{"compound": "hawleyite (CdS)", "system": "+1% strain applied along the [110] axis", "lab value": "unstrained CdS (F-43m): volume 24.81 Å³/atom (diffraction)", "method": "PBEsol", "average volume per atom [Å3/atom]": 24.9}
{"compound": "Ba3S2Se", "space_group": "P-3m1", "method": "r2SCAN", "calculated E_gap [eV]": 2.45}
{"compound": "MgHg4S4Se", "space_group": "R3m", "method": "PBEsol", "G_VRH [GPa]": 15.46, "VRH Young's modulus [GPa]": 42.56, "second-order elastic constant C11 [GPa]": 81.16, "second-order elastic constant C12 [GPa]": 51.65, "second-order elastic constant C13 [GPa]": 40.96, "second-order elastic constant C33 [GPa]": 86.18}
{"compound": "Tl2CdZnF6", "space_group": "Fm-3m", "method": "PET-MAD-S 1.6 (machine-learned potential)", "average volume per atom [Å3/atom]": 15.4}
{"compound": "Mo2ReSSe5", "space_group": "Cm", "method": "r2SCAN+D3(BJ)", "remark": "without LO-TO splitting", "highest phonon wavenumber at q = 0 (without LO–TO splitting) [cm⁻¹]": 387}
{"compound": "Ag4SiGeTe6", "space_group": "Cm", "method": "SevenNet-l3i5 (machine-learned potential)", "G_VRH [GPa]": 9.67, "VRH Young's modulus [GPa]": 26.64, "frequency of the highest optical mode at Γ in the computed cell [cm⁻¹]": 355.1, "ΔE_mix vs. Imm2 Ag2GeTe3 and Imm2 Ag2SiTe3 [meV per atom]": -6.286, "Poisson's ratio νH in the Hill approximation": 0.377, "polycrystalline longitudinal elastic wave velocity vl [km s⁻¹]": 2.947}
{"compound": "ScRh2NiB", "space_group": "P4/mmm", "system": "under biaxial strain of -1.5% in the (110) plane", "method": "MACE-MPA-0 (machine-learned potential)", "lowest zone-centre optic mode frequency (negative when imaginary) [cm⁻¹]": 105.3}
{"compound": "LuSeF", "space_group": "P-6m2", "method": "r2SCAN", "total (electronic + ionic) dielectric constant": 18.3}
{"compound": "MoSi", "space_group": "P2_13", "method": "LDA", "remark": "doubtful: it includes the strain energy of another functional's geometry", "formation energy per atom [eV/atom]": -0.41}
{"compound": "Hf2FeCoAl8", "space_group": "I4/mmm", "method": "PBEsol", "density ρ [g/cm^3]": 6.354, "mean nearest-neighbor separation [Å]": 2.633, "cell parameter a [Å]": 4.300, "cell parameter along the c axis [Å]": 19.44, "average Hf-site bond length (8 nearest neighbors) [Å]": 2.894}
{"compound": "EuGe2-type BaSi2", "system": "under biaxial strain of -0.75% in the (10-10) plane", "method": "r2SCAN", "mean density of states in a window of roughly ±0.2 eV centred on EF [states/eV per atom]": 0.297, "average Fermi velocity [10⁵ m/s]": 5.700, "energy difference ΔE with respect to the unstrained lattice [meV per atom]": 1.017, "mean in-plane stress σ∥ (positive = tensile) [GPa]": -0.742}
{"compound": "Mn5Fe", "space_group": "P-62m", "method": "PBEsol", "mean density of states in a window of roughly ±0.2 eV centred on EF [states/eV per atom]": 1.235, "G_VRH [GPa]": 151.3, "VRH Young's modulus [GPa]": 391.1, "second-order elastic constant C11 [GPa]": 510.1, "second-order elastic constant C12 [GPa]": 253.4, "second-order elastic constant C13 [GPa]": 176.4}
{"compound": "Sr3STe2", "space_group": "I4/mmm", "method": "MVS", "remark": "doubtful", "average electron effective mass [m0]": 0.37}
{"compound": "V3Ru", "space_group": "Pm-3n", "method": "r2SCAN", "remark": "doubtful: the average over energy may be far from the value at the Fermi level itself, and can even change the other way", "mean density of states in a window of roughly ±0.2 eV centred on EF [states/eV per atom]": 0.775}
{"compound": "Co2RuSi2", "space_group": "Fmmm", "method": "r2SCAN+rVV10", "mean density of states in a window of roughly ±0.4 eV centred on EF [states/eV per atom]": 1.086}
{"compound": "Hf3In", "space_group": "Fmmm", "method": "r2SCAN", "cell parameter a [Å]": 6.099, "b [Å]": 6.102, "cell parameter along the c axis [Å]": 9.363, "density ρ [g/cm^3]": 12.40, "mean nearest-neighbor separation [Å]": 3.049, "average distance d_avg from Hf to the 12 nearest atoms [Å]": 3.139}
{"compound": "MgGa2Se4", "space_group": "Cmcm", "method": "HSE06", "remark": "doubtful: it includes the strain energy of another functional's geometry", "formation energy per atom [eV/atom]": -0.66}
{"compound": "TiNbGaAl", "space_group": "Pmmm", "system": "(100)-plane biaxial strain: +2%, cell clamped out of plane", "method": "r2SCAN+SOC", "mean density of states in a window of roughly ±0.2 eV centred on EF [states/eV per atom]": 0.541, "average Fermi velocity [10⁵ m/s]": 4.954, "energy difference ΔE with respect to the unstrained lattice [meV per atom]": 11.63, "mean in-plane stress σ∥ (positive = tensile) [GPa]": 5.488}
{"compound": "ZnGeN2", "space_group": "I-42d", "method": "PBEsol", "total (electronic + ionic) dielectric constant": 10.7}
{"compound": "Sr2PdCuN", "space_group": "P4/mmm", "method": "MS-B86bl", "average volume per atom [Å3/atom]": 21.4}
{"compound": "CdMg3ZnS2Te3", "space_group": "Cm", "system": "under biaxial strain of -1.6% in the (001) plane", "method": "PBEsol", "remark": "without LO-TO splitting", "highest phonon wavenumber at q = 0 (without LO–TO splitting) [cm⁻¹]": 350}
{"compound": "ordered Ga0.5Al0.5P", "space_group": "P-4m2", "system": "P = 4.5 GPa", "method": "PBEsol", "average volume per atom [Å3/atom]": 19.4}
{"compound": "Ag2AsOF5", "space_group": "Imm2", "method": "PBEsol", "remark": "doubtful: two programs disagree under PBEsol", "calculated E_gap [eV]": 1.31}
{"compound": "monoclinic GaTe", "space_group": "C2/m", "system": "+4.5% strain applied along the [010] axis", "method": "PET-OMat-S+D3(BJ) (machine-learned potential)", "lowest zone-centre optic mode frequency (negative when imaginary) [cm⁻¹]": 36.21}